DFT results

Crystal	Space group	System	expt.	Functional	Remark	Result
HfGe2Si3N8	C2/m	neutral Ge-on-Si antisite (4-fold site), 56-atom cell, from the pure elements	-	hybrid DFT (HSE06)	doubtful: it includes the strain energy of another functional's geometry	ΔEf 1.87 eV
tetragonal LaIrSbO	P4/nmm	-	-	DFT (r2SCAN)	-	mean density of states in a window of roughly ±0.2 eV centred on EF 0.310 states/eV per atom
hexagonal PbBrI	P-62m	-	-	DFT (r2SCAN)	-	directional harmonic mean hole mass ⟨1/mh*⟩⁻¹ 0.755 m_e
orthorhombic Zr3Ti3V4Si6	Amm2	neutral vanadium self-interstitial, 32-atom cell	-	rev-vdW-DF2	-	mean density of states in a window of roughly ±0.4 eV centred on EF 0.644 states/eV per atom
trigonal Ti3CAsN	P-3m1	phosphorus on the nitrogen site (P_N), 1 in 8	-	DFT (r2SCAN)	-	mean density of states in a window of roughly ±0.4 eV centred on EF 0.369 states/eV per atom
Ti3AuC	Cmcm	-	-	HSEsol	-	mean density of states in a window of roughly ±0.4 eV centred on EF 0.483 states/eV per atom
(100) monoclinic Mg3Hf2TaN6 surface	C2/m	19.9 Å film	-	r2SCAN+SOC	doubtful: it includes the strain energy of another functional's geometry	surface energy σ 1.34 J m-2
orthorhombic Sc14HfTi	Amm2	neutral scandium vacancy defect (Vac_Sc) (site 1 of 7), 32-atom cell, from the pure elements	-	WC	doubtful: it includes the strain energy of another functional's geometry	ΔEf 2.01 eV
(110) tetragonal AuGeP2 surface	I-42d	5.9 Å film	-	DFT (r2SCAN)	-	mean density of states in a window of roughly ±0.2 eV centred on EF 0.598 states/eV per atom
trigonal RhCu2	P-3m1	iron on the rhodium site (Fe_Rh), 1 in 9	-	HSEsol	doubtful	spin polarization near EF -4.69 %; total spin magnetic moment of the cell 3.179 Bohr magnetons
Ti2ZnN	-	(10-10) film, about 13 Å thick, with Cr for the outermost Ti	-	hybrid DFT (HSE06)	-	total magnetic moment per atom 0.36 μB per atom
monoclinic Sn5S6Se4	Cm	aluminum on the tin site (Al_Sn) (next to 6 S), 1 in 10	undoped SnS1.2Se0.8 (alloy, P-3m1): band gap 1.71 eV (300 K, piezoreflectance)	DFT (LDA)	-	calculated largest spacing between adjacent energy levels near the Fermi level 0.310 eV; calculated occupied-unoccupied gap 0.000 eV
WCr	Pm-3m	(110) surface, 8.5 Å film	-	hybrid DFT (HSE06)	-	calculated bandgap 0.00 eV
hexagonal Y2RuFe3	P63/mmc	-	-	vdW-DF2	-	mean density of states in a window of roughly ±0.4 eV centred on EF 1.129 states/eV per atom; spin polarization near EF -20.05 %; highest spin moment of any atom 1.474 Bohr magnetons
cubic Sc2CoGa	Fm-3m	-	-	DFT-PBEsol	not the ground state	bulk modulus B0 105 GPa
Nb3CN2	R32	Ta substituting for Nb (site 1 of 2), 1 in 24	-	r2SCAN+SOC	doubtful: it includes the strain energy of another functional's geometry	energy of substitution 0.05 eV
tetragonal VSiTe	P4/nmm	-	-	HSE06+D3(BJ)	-	mean density of states in a window of roughly ±0.4 eV centred on EF 0.403 states/eV per atom
triclinic Sb2InSe4Cl	P-1	-	-	DSH	-	calculated bandgap 1.60 eV
W5S7Se3	Cm	sheet, 2 layers	-	HSE06+D3(BJ)	-	electron effective mass 0.28 m_e
LaYAl2O6	Imm2	-	-	DFT (r2SCAN)	-	enthalpy of formation -3.67 eV/atom
rhombohedral CdCl2	R-3m	atomically thin sheet, 2 layers	-	r2SCAN+D3(BJ)	-	electron affinity 3.89 eV
(110) orthorhombic In2AlP3 surface	Cmc21	11.9 Å film	-	hybrid DFT (HSE06)	-	nearest-neighbor distance averaged over all atoms 2.429 angstrom; extent of the slab's atomic coordinates along the surface normal 11.58 angstrom; minimum interatomic distance 2.301 angstrom
tetragonal Ba2SrMg	P4/mmm	-	-	DFT-PBEsol	-	bulk modulus B0 13 GPa
(100) tetragonal YRh2GaSi surface	P4/nmm	6.1 Å film	-	DFT (r2SCAN)	-	vacuum work function 4.15 eV
Sc5Co2	C2/c	(001) surface, 12.6 Å film	-	DFT-PBEsol	-	vacuum work function 3.46 eV
rhombohedral CdIn2GeO6	R3	neutral neon at an interstitial site (Ne_i), 40-atom cell	-	hybrid DFT (HSE06)	-	calculated largest spacing between adjacent energy levels near the Fermi level 2.667 eV; calculated occupied-unoccupied gap 2.667 eV
monoclinic ZrTeSe4	C2/m	-	-	r2SCAN+rVV10	doubtful: it includes the strain energy of another functional's geometry	enthalpy of formation -0.77 eV/atom
monoclinic Sn8Si7C	Cm	lead on the tin site (Pb_Sn) (site 2 of 8), 1 in 24	-	DFT (LDA)	doubtful: it includes the strain energy of another functional's geometry	energy of substitution 0.54 eV
tetragonal MgHg2MnTe4	P-4m2	-	-	r2SCAN+rVV10	-	highest spin moment of any atom 4.572 Bohr magnetons
Hf2TiS5Se	-	atomically thin sheet	-	DFT-PBEsol	-	electron affinity 5.50 eV
orthorhombic V6Cr2Mo3In	Immm	-	-	DFT-PBEsol	-	bulk modulus B0 217 GPa
Cs2K2HgAs2	R-3m	neutral As vacancy, 28-atom cell, from the pure elements	-	hybrid DFT (HSE06)	doubtful: it includes the strain energy of another functional's geometry	ΔEf 2.18 eV